DFT results

1. Li2CdSiS2Te2 (C2): PET-OMat-S (machine-learned potential) (remark: without LO-TO splitting) highest phonon wavenumber at q = 0 (without LO–TO splitting) 488 cm⁻¹
2. Ba₂S₆SnZr (Pmn2₁): M05-2X computed VBM–CBM gap 4.69 eV
3. Al₂GeMgO₆ (R3): PBEsol hole effective mass mh* harmonically averaged over directions 2.072 m₀
4. MnZn (P4/mmm), uud state: WC net magnetic moment μ 0.41 μB/atom
5. Sn2BiPSe5 (Cmc21): PET-OMAD-S (machine-learned potential) (remark: without LO-TO splitting) highest phonon wavenumber at q = 0 (without LO–TO splitting) 279 cm⁻¹
6. MnNi₂ (P2₁/m): HSE12s (remark: doubtful: the cells may be in different spin or electronic states, so their differences needn't come from the stated change) average DOS within approximately ±0.4 eV of the Fermi level 0.322 states/eV per atom, degree of spin polarisation around EF -23.31 %, largest local magnetic moment (spin contribution) 4.291 Bohr magnetons
7. SnSb2Se2Te2 (I-4m2): PBEsol (remark: doubtful) average DOS within approximately ±0.2 eV of the Fermi level 0.325 states/eV per atom
8. MnCu4Al5 (P4/mmm), -2.25% biaxial strain in the (100) plane: r2SCAN average DOS within approximately ±0.2 eV of the Fermi level 0.295 states/eV per atom, degree of spin polarisation around EF -2.03 %, largest local magnetic moment (spin contribution) 2.323 Bohr magnetons
9. MnRu (Pm-3m): GW (G0W0@PBE) computed VBM–CBM gap 0.00 eV
10. Ca₂NbO₆Sc (P4/mmm): HSE06 computed direct gap Eg,dir 2.760 eV
11. K3Na2AuO2Te (P-4m2): TM CBM effective mass 1.11 m₀
12. Al₃Ru₄Ti (P4/mmm): PET-OMat-S (machine-learned potential) compression modulus 198 GPa
13. CoCuIrTi (F-43m), with the lattice vectors of TiIrCoAl: r2SCAN compression modulus 176 GPa
14. Au₇Pt₂ (P-31m): r2SCAN E_form 0.02 eV per atom
15. GeMn₂O₆Zn (R3): PBEsol V/N 9.9 Å^3/atom
16. hcp Ru (P6₃/mmc): LDA V/N 13.0 Å^3/atom [experiment: volume 13.57 Å³/atom (diffraction)]